Computed values

Crystal, Symmetry, Case, Theory, Remark, Result, experiment
Ba3Cr2O8, R-3m, -, revPBE+D3, -, total magnetic moment per atom 0.2 μ_B/atom, -
spinel Fe2ZnO4, "Fd-3m, #227", -, GGA-PBEsol, -, site-resolved spin magnetic moment of Fe 0.89 μ_B; site-resolved spin magnetic moment of O 0.01 μ_B, "ordered moment 3 μB (single crystal, for Fe, 6 K, single-crystal neutron diffraction)"
C15 YIr2, Fd-3m, -, GGA-PBEsol, -, mean atomic volume 18 Å3/atom, volume 17.58 Å³/atom (diffraction)
CuLaOTe, "P4/nmm, #129", -, LDA, -, formation energy from the elements -2.0 eV per atom, -
triclinic WCuO4, -, -, PBE0, in its own antiferromagnetic order, total magnetic moment per atom 0.0 μ_B/atom, -
Cs2CuNbSe4, Fddd, -, BLYP, -, mean atomic volume 39 Å3/atom, "volume 33.39 Å³/atom (293 K, diffraction)"
orthorhombic FeSi2, -, -, optB88-vdW, -, lattice constant a 9.930 Å; lattice constant b 7.774 Å; cell parameter along the c axis 7.837 Å, "a = 9.879, b = 7.799, c = 7.839 Å (on the paper's own axes)"
hexagonal GaInO3, -, on the r2SCAN structure, CAM-B3LYP, -, computed E_g 6.4 eV, "GaInO3 (β-Ga2O3 type, C2/m): band gap 3.3 eV (approximate)"
AgCs2F4, "Cmce, #64", -, B3LYP, -, mean atomic volume 23 Å3/atom, AgCs2F4 (I4/mmm): volume 21.27 Å³/atom (diffraction)
D0a Ni3Nb, -, -, PBE+D3, -, lattice constant a 4.205 Å; lattice constant b 5.060 Å; cell parameter along the c axis 4.504 Å, "a = 4.26, b = 5.116, c = 4.565 Å (diffraction, on the paper's own axes)"
KOH, "P21/c, #14", -, GGA-PBE, -, mean atomic volume 14 Å3/atom, volume 14.04 Å³/atom (diffraction)
CsCl-type CsAu, Pm-3m, -, r2SCAN+rVV10, -, lattice constant a 4.190 Å, a = 4.262 Å (diffraction)
LuPrSe3, "Cmcm, #63", -, optB86b-vdW, -, lattice constant a 4.022 Å; lattice constant b 13.012 Å; cell parameter along the c axis 9.939 Å, "a = 4.005, b = 12.996, c = 9.865 Å (single crystal, 193 K, single-crystal X-ray diffraction, on the paper's own axes)"
AgTaO3, R3c, -, r2SCANh, -, computed E_g 3.2 eV, -
C14 Mn2Nb, -, -, MS2, -, mean atomic volume 13 Å3/atom, -
spinel Cr2ZnO4, -, -, r²SCAN, in its own antiferromagnetic order, total magnetic moment per atom 0.0 μ_B/atom, -